formula & symmetry & system & method & remark & result & experimental value \\
\hline
UReB3 & P6_3/mmc & +1.6% uniaxial strain along [11-20] & MACE-MPA-0 (machine-learned potential) & - & lowest Γ-point phonon frequency excluding acoustic modes (imaginary reported as negative) 106.0 1/cm & - \\
ScSiGeTaO8 & I-4m2 & +1.6% biaxial strain in the (001) plane & r2SCAN & doubtful & electron band mass 2.31 m₀ & - \\
USb & P6_3/mmc & started as wurtzite & PBEsol & without LO-TO splitting & highest-frequency Γ mode without LO–TO splitting 162 1/cm & - \\
Cd6S5Te & R3 & at 1.5 GPa & MGGAC & - & calculated energy gap 2.04 eV & - \\
XeC2O4F2 & C2/m & -4.5% biaxial strain in the (100) plane & HSE06+D3(BJ) & - & volume 17.3 Å³ per atom & - \\
YCoOsGe2 & I-4m2 & - & MACE-MPA-0 (machine-learned potential) & - & volume 17.1 Å³ per atom & - \\
monoclinic CBr4 & C2/c & - & PET-OMAD-S+D3(BJ) (machine-learned potential) & - & volume 27.2 Å³ per atom & volume 31.88 Å³/atom (diffraction) \\
SnGeSi6 & I-4 & +1.2% biaxial strain in the (100) plane & r2SCAN & - & electron band mass 0.27 m₀ & - \\
Ba4PtNi & C2/m & - & BEEF-vdW & - & ΔHf -0.37 eV per atom & - \\
ReNiSn & P-43m & - & rMS-RPBEl & doubtful: it includes the strain energy of another functional's geometry & ΔHf 0.48 eV per atom & - \\
Pb4CdSe2Te3 & I4mm & - & HSE06 & - & calculated minimum direct band gap 0.853 eV & - \\
SiO2 & P21/c & -2.25% biaxial strain in the (100) plane, other dimensions held & HSE06 & - & electron band mass 0.56 m₀ & SiO2 (amorphous): electron mass 0.5 m_e (film, tunnelling effective mass, thermally grown thin oxide, Fowler-Nordheim tunnelling) \\